Na2BaSnCl6 [R3] by PET-OMAD-S (machine-learned potential) → second-order elastic constant C44 9.11 GPa, Poisson's ratio (Voigt–Reuss–Hill average) 0.348, longitudinal acoustic velocity (polycrystalline average) 3.160 km/s, speed of sound (shear waves, polycrystal) 1.526 km/s, elastic Debye temperature θ_D 167.0 K
copper zinc germanium selenide (Cu2ZnGeSe4) [#82] by SevenNet-l3i5 (machine-learned potential) → second-order elastic constant C44 28.23 GPa, max. Γ phonon freq. (computed cell) 236.1 cm^-1, Poisson's ratio (Voigt–Reuss–Hill average) 0.342, longitudinal acoustic velocity (polycrystalline average) 4.027 km/s, speed of sound (shear waves, polycrystal) 1.974 km/s, elastic Debye temperature θ_D 233.7 K; vs observed: Cu2ZnGeSe4 (I-42m): Debye temperature 260 K (polycrystal, from elastic constants, from ultrasonic pulse-echo speeds of sound)
WNbMo4 [#164] by HISS → second-order elastic constant C44 153.9 GPa, Poisson's ratio (Voigt–Reuss–Hill average) 0.305, longitudinal acoustic velocity (polycrystalline average) 6.274 km/s, speed of sound (shear waves, polycrystal) 3.320 km/s, elastic Debye temperature θ_D 440.7 K
GaAsTe2 [#166] by PET-OMat-S (machine-learned potential) → second-order elastic constant C44 42.58 GPa, Poisson's ratio (Voigt–Reuss–Hill average) 0.263, longitudinal acoustic velocity (polycrystalline average) 3.572 km/s, speed of sound (shear waves, polycrystal) 2.026 km/s, elastic Debye temperature θ_D 225.2 K
V5Al [#123] by PET-OMat-S (machine-learned potential) → second-order elastic constant C44 22.09 GPa, Poisson's ratio (Voigt–Reuss–Hill average) 0.381, longitudinal acoustic velocity (polycrystalline average) 6.114 km/s, speed of sound (shear waves, polycrystal) 2.679 km/s, elastic Debye temperature θ_D 375.0 K
Rh2ZnB2 [#139] by MACE-MPA-0 (machine-learned potential) (remark: doubtful: it relaxed to a cell whose proportions differ from the given one's by over 8%) → second-order elastic constant C44 84.39 GPa, Poisson's ratio (Voigt–Reuss–Hill average) 0.320, longitudinal acoustic velocity (polycrystalline average) 5.182 km/s, speed of sound (shear waves, polycrystal) 2.668 km/s, elastic Debye temperature θ_D 397.1 K
Ru2CuZn [#99] by PET-MAD-S 1.6 (machine-learned potential) → second-order elastic constant C44 126.4 GPa, Poisson's ratio (Voigt–Reuss–Hill average) 0.305, longitudinal acoustic velocity (polycrystalline average) 5.239 km/s, speed of sound (shear waves, polycrystal) 2.775 km/s, elastic Debye temperature θ_D 392.1 K
Ti3HfCN3 [#123] by SevenNet-l3i5 (machine-learned potential) → second-order elastic constant C44 133.3 GPa, Poisson's ratio (Voigt–Reuss–Hill average) 0.260, longitudinal acoustic velocity (polycrystalline average) 7.906 km/s, speed of sound (shear waves, polycrystal) 4.500 km/s, elastic Debye temperature θ_D 682.8 K
NbPd6Ga [#123] by MACE-MPA-0 (machine-learned potential) → second-order elastic constant C44 101.2 GPa, Poisson's ratio (Voigt–Reuss–Hill average) 0.306, longitudinal acoustic velocity (polycrystalline average) 5.144 km/s, speed of sound (shear waves, polycrystal) 2.719 km/s, elastic Debye temperature θ_D 363.3 K
NaYW2O8 [#82] by PET-OMAD-S (machine-learned potential) → second-order elastic constant C44 24.38 GPa, Poisson's ratio (Voigt–Reuss–Hill average) 0.381, longitudinal acoustic velocity (polycrystalline average) 4.048 km/s, speed of sound (shear waves, polycrystal) 1.775 km/s, elastic Debye temperature θ_D 257.0 K
HfAgGa [P-6m2] by SevenNet-0 (machine-learned potential) → second-order elastic constant C44 31.09 GPa, Poisson's ratio (Voigt–Reuss–Hill average) 0.380, longitudinal acoustic velocity (polycrystalline average) 3.691 km/s, speed of sound (shear waves, polycrystal) 1.624 km/s, elastic Debye temperature θ_D 207.3 K
WHfVO6 [#149] by PET-OMat-S (machine-learned potential) (remark: not the ground state) → second-order elastic constant C44 119.3 GPa, Poisson's ratio (Voigt–Reuss–Hill average) 0.337, longitudinal acoustic velocity (polycrystalline average) 6.181 km/s, speed of sound (shear waves, polycrystal) 3.068 km/s, elastic Debye temperature θ_D 453.4 K